- trigonal VSnSe₄ (P-3m1, trigonal), biaxial ε∥ = +0.75%, (0001) plane: PBE+D3(BJ) magnetic moment 0.19 Bohr magnetons per atom
- monoclinic Fe₃NiSb₄ (P2/m, monoclinic): DFT (PBEsol) (remark: doubtful) magnetic moment 0.20 Bohr magnetons per atom
- hexagonal Ru₄HgPb (P-6m2, hexagonal): SCAN (remark: doubtful) magnetic moment 0.70 Bohr magnetons per atom
- orthorhombic MnFePtNi (Pmmm, orthorhombic), ε_[100] = +1.6%, uniaxial: DFT (PBE) magnetic moment 1.77 Bohr magnetons per atom
- Fe13Pt3 (P4/mmm): AM05 magnetic moment 2.26 Bohr magnetons per atom
- tetragonal Ti₄CoGe₇ (I-4m2, tetragonal): DFT (PBE) magnetic moment 0.00 Bohr magnetons per atom
- tetragonal Pb₂TiTaO₆ (P4/mmm, tetragonal), ε_[100] = +1%, uniaxial: DFT-LDA (remark: doubtful) magnetic moment 0.00 Bohr magnetons per atom
- pyrolusite (MnO₂), biaxial ε∥ = -1.2%, (001) plane: hybrid DFT (HSE06) magnetic moment 0.00 Bohr magnetons per atom
- CaTaFe4 (F-43m): DFT (PBE) magnetic moment 0.97 Bohr magnetons per atom
- double perovskite Ba2FeMoO6 (Fm-3m), at 4.5 GPa: DFT (PBE) magnetic moment 0.40 Bohr magnetons per atom; vs lab value: Ba2FeMoO6 (Fm-3m) at ambient pressure: saturation moment per atom = 0.36 μB (powder, SQUID magnetometry)
- rhombohedral ScBi₂FeO₆ (R3, rhombohedral), biaxial ε∥ = +1.5%, (0001) plane: hybrid DFT (HSE06) (remark: not the ground state) magnetic moment 0.50 Bohr magnetons per atom
- cubic VNiSi (F-43m, cubic), biaxial ε∥ = +4.5%, (111) plane: DFT (PBE) magnetic moment 0.32 Bohr magnetons per atom
- tetragonal CoPd₂NiAl₄ (I4mm, tetragonal): optB88-vdW magnetic moment 0.05 Bohr magnetons per atom
- monoclinic VP₂O₇ (P2₁, monoclinic): DFT (PBE) magnetic moment 0.10 Bohr magnetons per atom
- hexagonal VReSe₄ (P-6m2, hexagonal), at the lattice parameters of WReSe₄: r2SCAN+rVV10 magnetic moment 0.27 Bohr magnetons per atom
- tetragonal VNi₉Ga₂ (P4/mmm, tetragonal): DFT (PBE) magnetic moment 0.00 Bohr magnetons per atom
- Hf4Cr2CN (P-3m1): optB88-vdW magnetic moment 0.58 Bohr magnetons per atom
- cubic perovskite SrCoO₃, magnetic moments reversed on every other (001) plane: AM05 magnetic moment 0.00 Bohr magnetons per atom; vs lab value: SrCoO3 (cubic perovskite, Pm-3m): saturation moment per atom = 0.5 μB
- tetragonal Fe₇Co₄Ni₃ (P4/mmm, tetragonal), ε_[001] = -1%, uniaxial: DFT (PBE) magnetic moment 2.00 Bohr magnetons per atom
- tetragonal SrFe₂ZrO₆ (P4/mmm, tetragonal), under an applied pressure of 12 GPa: DFT (PBEsol) magnetic moment 0.32 Bohr magnetons per atom
- tetragonal Co₄AgCu₃ (I4/mmm, tetragonal), ε_[001] = +2.4%, uniaxial: r2SCAN+rVV10 magnetic moment 0.93 Bohr magnetons per atom
- monoclinic MnFe₃Ni₄ (P2/m, monoclinic): DFT (PBEsol) magnetic moment 1.48 Bohr magnetons per atom
- hexagonal V₃Sb₂Se₃ (P-62m, hexagonal), at the lattice parameters of V₃As₂Se₃: DFT (PBE) magnetic moment 0.41 Bohr magnetons per atom
- tetragonal La₂AlNiO₆ (P4/mmm, tetragonal), at the lattice parameters of La₂TiNiO₆: DFT (PBEsol) (remark: doubtful) magnetic moment 0.02 Bohr magnetons per atom